DFT results

crystal; space group; system; lab value; theory; remark; result
triclinic SrHgAs₂O₇; P-1, No. 2; mercury-site silver, substituted fraction x = 1/4; -; HSE06; doubtful; calculated widest gap near the Fermi level 2.168 eV
orthorhombic Na₂Te₂O₇; Imma, No. 74; sodium-site silver (site 1 of 2), substituted fraction x = 1/8; -; HSEsol; doubtful; calculated widest gap near the Fermi level 1.118 eV
NaAlP₂Se₆; -; neutral missing aluminum atom in a sheet, simulation box of 40 atoms; -; r²SCAN; -; "calculated widest gap near the Fermi level 2.223 eV; calculated gap between filled and empty levels 0.000 eV"
rhombohedral Lu₂C₃N₆; R32, No. 155; nitrogen-site germanium, substituted fraction x = 1/18; -; DD-RSH-CAM; doubtful; calculated widest gap near the Fermi level 1.922 eV
HgIn2PbCl4; C2/m; -; -; r²SCAN; -; "calculated widest gap near the Fermi level 1.358 eV; calculated gap between filled and empty levels 1.358 eV"
monoclinic LaGaSe₂; Pm, No. 6; -; -; PBEsol+D3(BJ); -; "calculated widest gap near the Fermi level 0.286 eV; calculated gap between filled and empty levels 0.286 eV"
Ca3SiO; Imma; -; band gap 0.87 eV (powder, diffuse reflectance); HSE06; -; "calculated widest gap near the Fermi level 0.592 eV; calculated gap between filled and empty levels 0.592 eV"
pyrite-type SiN₂; -; nitrogen-site chlorine, substituted fraction x = 1/16; -; RS-DDH; -; "calculated widest gap near the Fermi level 4.377 eV; calculated gap between filled and empty levels 4.377 eV"
Zr2Pt2GaSb; Fdd2; Bi substituting for Sb, 1 in 4; -; B3PW91; -; "calculated widest gap near the Fermi level 1.802 eV; calculated gap between filled and empty levels 1.802 eV"
hexagonal Tl₃PO₄; P6₃, No. 173; -; -; HSE06; -; "calculated widest gap near the Fermi level 3.571 eV; calculated gap between filled and empty levels 3.571 eV"
monoclinic K₂H₂FeOF₅; C2/c, No. 15; potassium-site cesium, substituted fraction x = 1/8; -; HSE06; -; "calculated widest gap near the Fermi level 4.872 eV; calculated gap between filled and empty levels 4.872 eV; net spin moment of the cell 20 μB; largest spin moment on one atom 4.334 μB"
double perovskite Sr2AlTaO6; Fm-3m; -; -; mBEEF; -; "calculated widest gap near the Fermi level 4.102 eV; calculated gap between filled and empty levels 4.102 eV"
monoclinic InGa₃Al₂N₆; P2, No. 3; neutral indium-on-gallium antisite defect (site 1 of 2), simulation box of 24 atoms; -; DD-PBE0; -; "calculated widest gap near the Fermi level 2.993 eV; calculated gap between filled and empty levels 2.993 eV"
trigonal Cs₂LaLuS₄; P-3m1, No. 164; lanthanum-site hafnium, substituted fraction x = 1/4; -; HSE06; doubtful; "calculated widest gap near the Fermi level 2.439 eV; net spin moment of the cell 0.500 μB; largest spin moment on one atom 0.056 μB"
monoclinic BaIn₂O₄; P2₁/m, No. 11; indium-site lead (site 1 of 2), substituted fraction x = 1/8; undoped BaIn2O4 (monoclinic, P21/c): band gap 2.8 eV (powder, diffuse reflectance); PBEsol; -; "calculated widest gap near the Fermi level 1.248 eV; calculated gap between filled and empty levels 0.000 eV"
cubic Y₃Cu₃Sb₄; I-43d, No. 220; antimony-site arsenic, substituted fraction x = 1/16; -; HSE06; -; "calculated widest gap near the Fermi level 0.661 eV; calculated gap between filled and empty levels 0.661 eV"
rhombohedral InAl₆P₄As₃; R3m, No. 160; -; -; HSE06; -; "calculated widest gap near the Fermi level 1.877 eV; calculated gap between filled and empty levels 1.877 eV"
cubic SnS₂; Fd-3m, No. 227; tin-site iron, with 6.25% iron; undoped SnS2 (P-3m1): band gap 2.31 eV; HSE06; doubtful; calculated widest gap near the Fermi level 1.834 eV
orthorhombic ZrSSe; Pmn2₁, No. 31; -; ZrSSe (alloy, P-3m1): band gap 1.32 eV (optical absorption); r2SCAN+D3(BJ); -; "calculated widest gap near the Fermi level 1.000 eV; calculated gap between filled and empty levels 1.000 eV"
tetragonal Cu₂TlInS₄; I-4, No. 82; thallium-site tin, substituted fraction x = 1/4; -; HSE06; -; "calculated widest gap near the Fermi level 0.347 eV; calculated gap between filled and empty levels 0.000 eV"
monoclinic SrCuCrS₃; P2₁/m, No. 11; -; -; HSE06; -; "calculated widest gap near the Fermi level 1.308 eV; calculated gap between filled and empty levels 1.308 eV; largest spin moment on one atom 2.993 μB"
CdHgTe₂; -; mercury-site zinc in a sheet, substituted fraction x = 1/8; -; HSEsol; -; "calculated widest gap near the Fermi level 2.356 eV; calculated gap between filled and empty levels 2.356 eV"
paratellurite (TeO₂); -; tellurium-site molybdenum, with 25% molybdenum; undoped TeO2 (P41212): band gap 3.58 eV (powder, 295 K, diffuse reflectance); TASK; doubtful; calculated widest gap near the Fermi level 1.158 eV
monoclinic Cu₂Nb₈O₂₁; C2/m, No. 12; oxygen-site germanium (site 3 of 8), substituted fraction x = 1/21; undoped Cu2Nb8O21 (C2/m): band gap 1.65 eV (powder, UV-vis diffuse reflectance); DD-RSH-CAM; -; "calculated widest gap near the Fermi level 1.606 eV; calculated gap between filled and empty levels 1.606 eV"
trigonal CdZnTe₂; P3m1, No. 156; neutral zinc-on-cadmium antisite defect, simulation box of 36 atoms; -; r²SCAN; -; "calculated widest gap near the Fermi level 1.250 eV; calculated gap between filled and empty levels 1.250 eV"
tetragonal BeAg₂SiSe₄; I-4, No. 82; -; -; r²SCAN; -; "calculated widest gap near the Fermi level 1.893 eV; calculated gap between filled and empty levels 1.893 eV"
monoclinic Ba₄GeTeI₂; P2/m, No. 10; -; -; r2SCANh; -; "calculated widest gap near the Fermi level 0.545 eV; calculated gap between filled and empty levels 0.545 eV"
rhombohedral GeSi₁₁; R3, No. 146; neutral interstitial hydrogen, simulation box of 48 atoms; -; r²SCAN; doubtful: the moment doesn't fit the electron count, so bands are partly filled on this k-mesh; "calculated widest gap near the Fermi level 0.277 eV; calculated gap between filled and empty levels 0.000 eV"
Zn5Se4Te; Cm; Fe substituting for Zn (next to 3 Se and 1 Te), 1 in 15; -; HISS; -; "calculated widest gap near the Fermi level 2.331 eV; calculated gap between filled and empty levels 2.331 eV; net spin moment of the cell 4 μB; largest spin moment on one atom 3.639 μB"
Cd4HgS4Se; P1; In substituting for Cd (site 1 of 4), 1 in 12; -; r2SCAN+D3(BJ)-ATM; -; "calculated widest gap near the Fermi level 0.825 eV; calculated gap between filled and empty levels 0.000 eV"
monoclinic In₅Ga₂P₂As₅; Cm, No. 8; -; -; revPBE0; -; "calculated widest gap near the Fermi level 1.067 eV; calculated gap between filled and empty levels 1.067 eV"
trigonal Hf₄ZrSSe₉; P3m1, No. 156; neutral zirconium-on-hafnium antisite defect (site 2 of 4), simulation box of 45 atoms; -; r2SCAN+D3(BJ)-ATM; -; "calculated widest gap near the Fermi level 0.710 eV; calculated gap between filled and empty levels 0.710 eV"